{"compound": "rock-salt AgCl", "space_group": "Fm-3m, #225", "system": "applied [001]–[110] shear of +3%", "method": "GFN1-xTB (tight binding)", "theoretical direct band gap [eV]": 3.127, "measured": "unstrained AgCl (Fm-3m): smallest direct gap 5.1 eV (roughly, at an unstated temperature, from the absorption edge)"}
{"compound": "cubic LiMgSn", "space_group": "F-43m, #216", "system": "+2% [111] uniaxial strain", "method": "DFT (LDA)", "near-Fermi-level density of states (DOS, window half-width ≈ 0.2 eV) [states/eV per atom]": 0.427, "average electron speed at the Fermi level [10⁵ m/s]": 8.398, "E_strain [meV per atom]": 1.228, "σ_uniaxial (tensile > 0) [GPa]": 0.912}
{"compound": "tetragonal F2OTi", "space_group": "P4/mmm, #123", "method": "DFT-PBEsol", "direction-averaged hole mass mh (harmonic mean) [m0]": 0.525}
{"compound": "ScInO3", "space_group": "R3c", "method": "DFT-PBEsol", "remark": "without LO-TO splitting", "highest Γ-point phonon frequency [cm⁻¹]": 624}
{"compound": "monoclinic CsH2O4P", "space_group": "P21/m, #11", "system": "+1.5% (001) biaxial strain, out-of-plane dimension fixed", "method": "HSE06@PBE", "theoretical direct band gap [eV]": 6.829}
{"compound": "As2STe2", "space_group": "Cm", "method": "r2SCAN+D3(BJ)", "As-site bond distance averaged over the first neighbor shell [Å]": 2.698}
{"compound": "tetragonal ordered Mg0.2Hg0.8S", "space_group": "I-4, #82", "method": "DFT (LDA)", "remark": "doubtful: the gap is so narrow that the bands may be crossed or inverted", "theoretical direct band gap [eV]": 0.025}
{"compound": "monoclinic CuTa", "space_group": "C2/m, #12", "system": "-1.5% strain along [100], no Poisson relaxation", "method": "DFT-PBEsol", "near-Fermi-level density of states (DOS, window half-width ≈ 0.2 eV) [states/eV per atom]": 0.740, "E_strain [meV per atom]": 2.594, "σ_uniaxial (tensile > 0) [GPa]": -3.764}
{"compound": "YSc2AlN4", "space_group": "P2/m", "system": "-1.5% uniaxial strain along [010]", "method": "PET-OMAD-S (machine-learned potential)", "V/N [Å³/atom]": 11.3}
{"compound": "Na", "space_group": "Im-3m", "method": "rSCAN", "near-Fermi-level density of states (DOS, window half-width ≈ 0.2 eV) [states/eV per atom]": 0.450, "average electron speed at the Fermi level [10⁵ m/s]": 11.08}
{"compound": "orthorhombic B4MnMo", "space_group": "Pmmm, #47", "method": "DFT-PBE", "V/N [Å³/atom]": 8.3}
{"compound": "orthorhombic BiBrFe", "space_group": "Pmn21, #31", "system": "cell parameters taken from FeBiI", "method": "DFT-PBEsol", "net magnetization [μ_B/atom]": 0.68}
{"compound": "orthorhombic O5TaV", "space_group": "Pmn21, #31", "system": "biaxially strained by +1.5% in the (100) plane", "method": "DFT-PBE", "largest Ta–ligand distance in the first coordination shell [Å]": 2.222, "strain perpendicular to the (100) plane [%]": -1.142}
{"compound": "B2NP", "space_group": "P3m1", "system": "+1% uniaxial strain along [1-100]", "method": "DFT-r2SCAN", "remark": "without LO-TO splitting", "highest Γ-point phonon frequency [cm⁻¹]": 967}
{"compound": "hexagonal ordered ZnS0.5Se0.5", "space_group": "P63mc, #186", "method": "PBE+D3(BJ)", "formation energy from the elements [eV/atom]": -0.76}
{"compound": "tetragonal ordered Hf0.5Ti0.5Te2", "space_group": "P-4m2, #115", "method": "r2SCAN+SOC", "remark": "doubtful", "near-Fermi-level density of states (DOS, window half-width ≈ 0.2 eV) [states/eV per atom]": 0.251}
{"compound": "half-Heusler FeSbTa", "method": "DFT-PBE", "ρ_calc [g/cc]": 11.28, "mean nearest-neighbor separation [Å]": 2.578, "a [Å]": 5.955, "average distance from the Ta site to its 4 nearest neighbors [Å]": 2.578, "measured": "a = 5.938 Å (cubic half-Heusler, ceramic, powder XRD)"}
{"compound": "tetragonal ordered Ta0.5Nb0.5Co3", "space_group": "P4/mmm, #123", "system": "pressure: 12 GPa", "method": "DFT-PBE", "a [Å]": 3.583, "lattice parameter c [Å]": 7.167, "ρ_calc [g/cc]": 11.32, "mean nearest-neighbor separation [Å]": 2.531, "shortest bond length from Ta to its first coordination sphere [Å]": 2.534, "largest Ta–ligand distance in the first coordination shell [Å]": 2.538}
{"compound": "rhombohedral AlAs4Ga6P3", "space_group": "R3m, #160", "method": "PET-OMat-S (machine-learned potential)", "formation energy from the elements [eV/atom]": -0.38}
{"compound": "α-BeCl2", "space_group": "Ibam, #72", "system": "biaxially strained by +3.6% in the (001) plane", "method": "rVV10", "V/N [Å³/atom]": 22.9, "measured": "unstrained BeCl2 (Ibam): volume 22.58 Å³/atom (diffraction)"}
{"compound": "Zn2SiO4", "space_group": "I-42d", "method": "DFT-PBE", "remark": "doubtful", "direction-averaged hole mass mh (harmonic mean) [m0]": 3.219}
{"compound": "monoclinic Ge5SiVW2", "space_group": "Cm, #8", "method": "DFT-PBEsol", "near-Fermi-level density of states (DOS, window half-width ≈ 0.2 eV) [states/eV per atom]": 0.353}
{"compound": "trigonal P2PbSi", "space_group": "P3m1, #156", "system": "biaxially strained by +1.6% in the (0001) plane", "method": "HSEsol", "theoretical E_gap [eV]": 0.84}
{"compound": "tetragonal GeHfO4", "space_group": "I-4m2, #119", "method": "DFT (LDA)", "remark": "without LO-TO splitting", "highest Γ-point phonon frequency [cm⁻¹]": 761}
{"compound": "PtS2Se2Zr", "system": "freestanding sheet, isotropic in-plane strain of +0.8%", "method": "SevenNet-0 (machine-learned potential)", "E_strain [meV per atom]": 0.717, "average in-plane stress (tensile positive) [N/m]": 0.367}
{"compound": "orthorhombic BaO6SnZr2", "space_group": "Pmm2, #25", "system": "biaxially strained by -3.6% in the (010) plane", "method": "DFT-r2SCAN", "average electron effective mass [m0]": 0.85}
{"compound": "tetragonal ordered CdS0.5Se0.5", "space_group": "P-4m2, #115", "method": "RPBE", "VRH shear modulus G [GPa]": 16.23, "modulus of elasticity (Hill average) [GPa]": 43.88, "second-order elastic constant C11 [GPa]": 78.13, "second-order elastic constant C12 [GPa]": 28.54, "second-order elastic constant C13 [GPa]": 43.06}
{"compound": "tetragonal EuGe2Pd2", "space_group": "P4/nmm, #129", "system": "pressure: 8 GPa", "method": "DFT-PBE", "V/N [Å³/atom]": 18.2}
{"compound": "fluorite-type O2Sn", "space_group": "Fm-3m, #225", "method": "SevenNet-l3i5 (machine-learned potential)", "V/N [Å³/atom]": 11.3, "measured": "O2Sn (P42/mnm): volume 11.97 Å³/atom (diffraction)"}
{"compound": "In2AlPAs2", "space_group": "Imm2", "system": "+4.5% shear strain between [010] and [001]", "method": "DFT-r2SCAN", "average electron effective mass [m0]": 0.08}
{"compound": "orthorhombic F7InNiZr", "space_group": "Cmcm, #63", "method": "PBE+U", "V/N [Å³/atom]": 15.1}
{"compound": "WC-type HfN", "method": "DFT-PBEsol", "remark": "doubtful", "average electron speed at the Fermi level [10⁵ m/s]": 3.497}